First-principles data

Crystal; Space group; Case; Theory; Remark; Result; experiment
zinc-blende GaN; F-43m; -; GGA-PBE; -; "ν (Hill average) 0.251; empirically estimated Vickers hardness 15.48 GPa; longitudinal wave speed c_L in a polycrystal 7.226 km/s; transverse acoustic velocity v_T in polycrystalline form 4.165 km/s; θ_D from the mean sound velocity 605.4 K"; "Knoop hardness = 1830 kgf/mm² (zincblende); GaN (P63mc): Poisson's ratio = 0.183 (298 K), longitudinal speed of sound = 7.799 km/s (single crystal, average of measured single-crystal elastic constants), transverse speed of sound = 4.44 km/s (from the single-crystal elastic constants); GaN (wurtzite, P63mc): Debye temperature = 600 K"
hexagonal Re1 S8 Ta1 W2; P-6m2, no. 187; ε = +2% along [11-20], all other strain components zero; r2SCAN+D3(BJ); -; "density of electronic states g(E) within roughly 0.4 eV on either side of the Fermi level 0.307 states/eV per atom; electron spin polarization in an energy window around E_F 17.87 %; largest local spin magnetic moment μ_spin 0.451 μB; E_strain 4.465 meV atom⁻¹; uniaxial stress (+ tensile, − compressive) 3.880 GPa"; -
ordered Hf0.5Zr0.5O2; -; freestanding sheet, uniaxial strain ε_yy = +2%, y in-plane and ⊥ shortest lattice vector; GGA-PBEsol; -; softest optical mode frequency at q = 0 (negative if unstable) 74.96 cm^-1; -
SrIn2SbP; P63mc; +1.5% uniaxial strain along [0001], other dimensions held; GGA-PBE; -; "average nearest-neighbour interatomic distance 2.877 Å; shortest bond length from Sb to its first coordination sphere 2.853 Å; longest Sb bond length in the first coordination shell 2.853 Å"; -
trigonal Cd5 S5 Se1 Zn1; P3m1, no. 156; -; Stillinger-Weber (force field); without LO-TO splitting; top zone-centre optical mode 441 cm^-1; -
Cu2NiAl; F-43m; -; PET-OMat-S (machine-learned potential); without LO-TO splitting; top zone-centre optical mode 303 cm^-1; -
trigonal Co8 Rh1 Ru1; P3m1, no. 156; +2% strain applied along the [11-20] axis; MACE-MPA-0 (machine-learned potential); -; "E_strain 3.910 meV atom⁻¹; uniaxial stress (+ tensile, − compressive) 5.196 GPa"; -
monoclinic Ag1 F4 Li1; P21/c, no. 14; +3% strain applied along the [100] axis; PBE0@PBE; -; theoretical energy gap 4.5 eV; -